First-principles data

- tetragonal SiC (silicon carbide) (P42/mnm, No. 136), biaxial ε∥ = +1.6%, (001) plane: r²SCANh computed smallest valence-to-conduction band gap at the same k-point 4.105 eV; vs lab value: unstrained SiC (cubic, F-43m): smallest direct gap 6.0 eV (300 K)
- orthorhombic In3KBr4 (Cmmm, No. 65): DD-RSH-CAM computed smallest valence-to-conduction band gap at the same k-point 2.408 eV
- tetragonal ordered In0.8Al0.2P (I-4, No. 82): DFT (PBEsol) computed smallest valence-to-conduction band gap at the same k-point 1.047 eV; vs lab value: In0.8Al0.2P (P63mc): band gap 1.8 eV (nanostructure, 300 K, broad cathodoluminescence peak assigned to the shell)
- C40 CrSi2 (P6222): DD-r²SCANH computed smallest valence-to-conduction band gap at the same k-point 1.040 eV; vs lab value: smallest direct gap 0.67 eV (optical absorption)
- rhombohedral ScLaCS (R3m, No. 160), in the unit cell of YScCS: HSE12s computed smallest valence-to-conduction band gap at the same k-point 0.780 eV
- monoclinic Sn2CdPbSe4 (C2/m, No. 12), biaxially strained by +3% in the (010) plane, cell otherwise fixed: DSH+SOC computed smallest valence-to-conduction band gap at the same k-point 0.935 eV
- chalcopyrite magnesium silicon arsenide: DD-RSH-CAM computed smallest valence-to-conduction band gap at the same k-point 1.839 eV; vs lab value: optical gap 1.83 eV (at an unstated temperature)
- orthorhombic ordered Cd0.5Zn0.5Te (Pmm2, No. 25), biaxial ε∥ = +2%, (001) plane: HSE06 hybrid DFT computed smallest valence-to-conduction band gap at the same k-point 1.657 eV, ΔE vs. the undeformed cell 3.999 meV per atom, direction-averaged in-plane stress σip (positive for tension) 0.982 GPa